monoclinic CsTlIn2I4 (cesium thallium indium iodide) (P2/m), neutral In vacancy (site 1 of 2), 32-atom cell, from the pure elements; WC (remark: doubtful: it includes the strain energy of another functional's geometry); formation energy E_f: 0.91 eV
monoclinic intermetallic Ti3TaNb (C2/m); PBEsol; K0: 139 GPa
Al3NP2 (P3m1), neutral Al vacancy (site 6 of 6), 48-atom cell; vdW-DF-C09 (remark: doubtful: the moment doesn't fit the electron count, so bands are partly filled on this k-mesh); cell spin magnetic moment: 1.942 μ_B; maximum local spin moment: 0.489 μ_B
triclinic intermetallic Mg2Pt3Pd8 (010) surface (P-1), 17.7 Å film; HSE06; computed band gap: 0.00 eV
orthorhombic CdHg3S2Te2 (Amm2), neutral Hg on the Cd site, 32-atom cell, from the pure elements; HSE06 (remark: doubtful: it includes the strain energy of another functional's geometry); formation energy E_f: 0.84 eV
hexagonal intermetallic PdZn5 (P-62m), neutral Zn vacancy (next to 3 Pd and 9 Zn), 36-atom cell; HSE06; DOS within ~0.4 eV of EF: 0.240 states/eV per atom
Nb2Ir2In (P4/mbm); r2SCAN; atomic volume: 17.5 A^3/atom
Y8P3Te4Se (R-3m), Zr substituting for Y (next to 3 P and 3 Te), 1 in 16; HISS; DOS within ~0.4 eV of EF: 0.300 states/eV per atom
trigonal BaLaPd2Sb2 (barium lanthanum palladium antimonide) (P-3m1), (11-20)-oriented surface, 6.8 Å film; MACE-MPA-0 (machine-learned potential); surface energy per unit area: 0.84 J/m^2
LiAg3Ru2O6 (C2/m); PBEsol; atomic volume: 12.0 A^3/atom [measured: volume 12.36 Å³/atom (298 K, diffraction)]
monoclinic In2S3 (indium sulfide) (P2_1/m), (100)-oriented surface, 12.4 Å film; PBEsol; computed Eg (direct): 1.284 eV [measured: bulk In2S3 (β, I41/amd): smallest direct gap 2.03 eV (300 K, optical)]
tetragonal Hf2Si (hafnium silicide) (I4/mcm), Pd atom occupying a Si lattice site, 25% Pd; r2SCAN; cell parameter a: 6.578 Å; c lattice constant: 5.202 Å; average distance from the dopant site to its 10 nearest neighbors: 2.792 Å; change in cell volume per atom: 1.590 %
rhombohedral intermetallic Ca4La (R-3m), neutral La vacancy, 35-atom cell, Ca-rich; MS-PBEl (remark: doubtful: it includes the strain energy of another functional's geometry); formation energy E_f: 1.35 eV
rhombohedral intermetallic TiZn6 (0001) surface (R-3m), 13.8 Å film; HSE06 (remark: doubtful: it includes the strain energy of another functional's geometry); surface energy per unit area: 1.07 J/m^2
tetragonal YMnVSi2 (yttrium manganese vanadium silicide) (I-4m2), (100)-oriented surface, 5.7 Å film; r2SCAN (remark: doubtful); surface energy per unit area: 2.03 J/m^2
tetragonal ScBiSe (scandium bismuth selenide) (P4/nmm); PBEsol (remark: without LO-TO splitting); highest-frequency Γ mode without LO–TO splitting: 238 cm^-1
Hf2ZrNbS8 (P3m1), P substituting for S (site 1 of 8), 1 in 24; r2SCAN+D3(BJ); DOS within ~0.4 eV of EF: 0.281 states/eV per atom
tetragonal KRh2P2 (potassium rhodium phosphide) (I4/mmm), (100)-oriented surface, 5.8 Å film; WC; surface energy per unit area: 1.26 J/m^2
monoclinic ordered CdS0.75Te0.25 (Cm); LAK (remark: doubtful); directionally averaged hole effective mass (harmonic mean): 0.390 m_0
rhombohedral intermetallic AgZn2Ga (11-20) surface (R3m), 5.8 Å film; r2SCAN (remark: doubtful); WF: 4.30 eV
orthorhombic MgHg3STe3 (Amm2); PBEsol+D3; atomic volume: 31.0 A^3/atom
monoclinic AuAsTe (C2/m); HSE06 (remark: doubtful: it includes the strain energy of another functional's geometry); formation energy per atom: 0.02 eV/atom
tetragonal intermetallic TaNbCu3Al3 (P4mm), Co atom occupying a Cu lattice site (next to 2 Al, 6 Cu, 2 Nb and 2 Ta), 1 in 12; SG4; DOS within ~0.4 eV of EF: 0.589 states/eV per atom
In3AlPAs3 (Pmm2), Hg substituting for Al, 1 in 4; PBEsol+D3 (remark: doubtful: it includes the strain energy of another functional's geometry); energy of substitution: 1.54 eV